Simulation summary

Mg2ZnWO6 [R3] / r²SCAN / shear modulus G: 74.2 GPa / Young's modulus (Y): 194 GPa
Cs$_2$MnO$_3$ [C2] / r²SCAN+U / mass density: 4.58 g/cm^3
LiZnSi [P-6m2] / r²SCAN / formation energy: -0.20 eV per atom
CoVF8 [C2/c] / r²SCAN+U / largest atomic magnetic moment: 3.11 μB / μ_0M_s: 0.00 T / energetic preference for ferromagnetism over the lowest-lying alternative ordering: -106 meV per magnetic atom
Mn5Fe2S8 [P-42m] / r²SCAN+rVV10 / largest atomic magnetic moment: 4.14 μB / μ_0M_s: 0.56 T / energetic preference for ferromagnetism over the lowest-lying alternative ordering: -320.9 meV per magnetic atom
Tl3SbS4 [I-43m] / r²SCAN+rVV10 / net magnetic moment μ: 0.00 μB per atom
KCuCr2Se4 [C2] / a test of r²SCAN's magnetic order (no splitting calculated) / HSE06 mean altermagnetic band splitting: 0.000 eV
MgZrIn$_2$ [P4/mmm] / r²SCAN / net magnetic moment μ: 0.00 μB per atom
GdMgPt [P-62m] / r²SCAN / mass density: 9.65 g/cm^3 / crystal binding energy relative to isolated atoms: 4.77 eV per atom / Fermi-level density of states: 0.61 per eV per atom
BaHfSe$_3$ [Cmcm] / r²SCAN+rVV10 / formation energy: -1.91 eV per atom
orthorhombic EuFeO$_3$ / r²SCAN+U / formation energy: -2.51 eV per atom; vs measured: formation enthalpy -1286 kJ/mol (298.15 K, solid-state electrochemical cells and DSC)
Be$_4$CrF$_{11}$ [Pmna] / r²SCAN+U+rVV10 (remark: the magnetic order is undecided) / net magnetic moment μ: 0.19 μB per atom
Sr$_2$Cu$_2$O$_5$ [P2/m] / PBEsol / mass density: 5.82 g/cm^3 / Fermi-level density of states: 0.46 per eV per atom
chalcopyrite In$_{0.5}$Al$_{0.5}$As / r²SCAN+rVV10 / cell volume per atom: 25.2 Å3/atom
CsCuMoSe4 [I-4] / HSEsol / formation energy: -0.69 eV per atom
MnPdBe2 [Fm-3m] / r²SCAN / formation energy: -0.36 eV per atom
La2MgCu2 [P4/mbm] / PBE / formation energy: -0.20 eV per atom
Tl$_5$Se$_2$Br [I4/mcm] / HSE06 / calculated lowest direct bandgap: 0.52 eV
Sr$_2$ThHfO$_6$ [R3] / PBE0 / formation energy: -3.45 eV per atom
CaNiF$_6$ [R-3] / r²SCAN / net magnetic moment μ: 0.00 μB per atom
Cd6RhCl3 [R-3c] / r²SCAN+rVV10 / cell volume per atom: 24.6 Å3/atom
KVCl$_3$ [P6$_3$/mmc] / r²SCAN+U+rVV10 / net magnetic moment μ: 0.00 μB per atom
LiB$_3$O$_5$ [C222$_1$] / r²SCAN / cell volume per atom: 7.0 Å3/atom; vs measured: LiB3O5 (Pna21): volume 8.98 Å³/atom (123 K, diffraction)
Ba$_2$AgO$_3$ [Immm] / r²SCAN / net magnetic moment μ: 0.00 μB per atom
PNCl$_2$ [Pna2$_1$] / rev-vdW-DF2 / formation energy: -0.66 eV per atom; vs measured: P4N4Cl8 (phase not stated): formation enthalpy -259.2 kcal/mol (relative to white phosphorus)
InAlSi$_2$O$_6$ [P2$_1$] / r²SCAN / net magnetic moment μ: 0.00 μB per atom
CaIn$_2$Te$_4$ [I422] / HSE06 / calculated lowest direct bandgap: 1.66 eV
YBiO2Cl2 [P4mm] / HSE06 / calculated lowest direct bandgap: 4.05 eV
La$_4$Cu$_3$ReO$_{12}$ [Pmmn] / r²SCAN / mass density: 6.19 g/cm^3 / formation energy with respect to competing phases: 36 meV per atom / crystal binding energy relative to isolated atoms: 5.94 eV per atom
cubic elpasolite Cs2NaLaBr6 [Fm-3m] / HSE06 / cell volume per atom: 40.0 Å3/atom
L12 TaRh$_3$ / r²SCAN / formation energy: -0.65 eV per atom
Cs$_2$LiSbS$_4$ [C2] / PBE / formation energy: -0.92 eV per atom